monoclinic CeCs2S4Sn (P2/m) by hybrid DFT (HSE06) → calculated Eg^dir 0.91 eV, calculated band-gap energy (incl. SOC) 0.82 eV, calculated Eg^dir (with SOC) 0.82 eV
monoclinic F6InKRb2 (P21/c) by hybrid DFT (HSE06) → calculated Eg^dir 7.83 eV, calculated band-gap energy (incl. SOC) 7.66 eV
C18H26CuN4O8S2 (P-1) by r2SCAN+rVV10 → calculated Eg^dir 1.67 eV
monoclinic Cl6Ga2U (P21/c) by hybrid DFT (HSE06) → calculated Eg^dir 3.12 eV
monoclinic Nb2O11SrV2 (Cm) by GW (G₀W₀@r2SCAN) → calculated Eg^dir 4.01 eV, quasiparticle renormalization factor Z at the VBM 0.73, quasiparticle weight at the conduction band minimum 0.77, calculated band-gap energy (incl. SOC) 4.00 eV, calculated Eg^dir (with SOC) 4.00 eV; vs experiment: band gap 2.01 eV (powder, UV-vis diffuse reflectance)
rhombohedral B6MgO12Ra2 (R-3) by hybrid DFT (HSE06) → calculated Eg^dir 7.10 eV, calculated band-gap energy (incl. SOC) 6.80 eV, calculated Eg^dir (with SOC) 7.08 eV
rhombohedral Au4CsKRb2 (R-3m) by hybrid DFT (HSE06) → calculated Eg^dir 1.72 eV, calculated band-gap energy (incl. SOC) 0.35 eV, calculated Eg^dir (with SOC) 1.27 eV
orthorhombic O4PtS (Ibam) by hybrid DFT (HSE06) → calculated Eg^dir 3.17 eV, calculated band-gap energy (incl. SOC) 3.09 eV, calculated Eg^dir (with SOC) 3.15 eV
cubic CdSe (Pm-3n) by hybrid DFT (HSE06) → calculated Eg^dir 1.66 eV, calculated band-gap energy (incl. SOC) 1.58 eV; vs experiment: CdSe (P63mc): band gap 1.8 eV (0 K); CdSe (α, P63mc): band gap 1.74 eV (298 K)
monoclinic As3PSr6 (P21/c) by hybrid DFT (HSE06) → calculated Eg^dir 1.41 eV, calculated band-gap energy (incl. SOC) 1.39 eV
hexagonal Bi2Ge3O9 (P63/m) by GW (G₀W₀@r2SCAN) → calculated Eg^dir 5.36 eV, quasiparticle renormalization factor Z at the VBM 0.78, quasiparticle weight at the conduction band minimum 0.83, calculated band-gap energy (incl. SOC) 5.20 eV, calculated Eg^dir (with SOC) 5.20 eV
tetragonal Cu2F8LiLu (I422) by hybrid DFT (HSE06) → calculated Eg^dir 5.58 eV
monoclinic BiO4Y (C2/c) by GW (G₀W₀@r2SCAN) → calculated Eg^dir 2.47 eV, quasiparticle renormalization factor Z at the VBM 0.72, quasiparticle weight at the conduction band minimum 0.78, calculated band-gap energy (incl. SOC) 2.40 eV, calculated Eg^dir (with SOC) 2.50 eV
monoclinic CsO8TaV2 (P21/m) by hybrid DFT (HSE06) → calculated Eg^dir 4.27 eV, calculated band-gap energy (incl. SOC) 4.22 eV, calculated Eg^dir (with SOC) 4.27 eV
tetragonal Ag2HgI4 (P-42m) by r2SCAN+rVV10 → calculated Eg^dir 1.36 eV, calculated band-gap energy (incl. SOC) 1.14 eV; vs experiment: Ag2HgI4 (I-4): band gap 2.45 eV (nanostructure, diffuse reflectance)
orthorhombic AgCdCl5Cs2 (Cmc21) by hybrid DFT (HSE06) → calculated Eg^dir 3.89 eV, calculated band-gap energy (incl. SOC) 3.83 eV